{"compound": "3R-MoSSe", "system": "ε_[11-20] = +2%, uniaxial", "method": "SevenNet-l3i5+D3(BJ) (machine-learned potential)", "remark": "without LO-TO splitting", "top optical phonon [cm-1]": 414, "observed": "MoSSe (P3m1): highest zone-centre phonon = 442 cm⁻¹ (film, 1 layer, 10 K, Raman)"}
{"compound": "dicobalt silicide", "space_group": "Fm-3m", "method": "PET-OMat-S (machine-learned potential)", "volume [Å³/atom]": 12.2, "observed": "Co2Si (Pnma): volume = 10.89 Å³/atom (diffraction)"}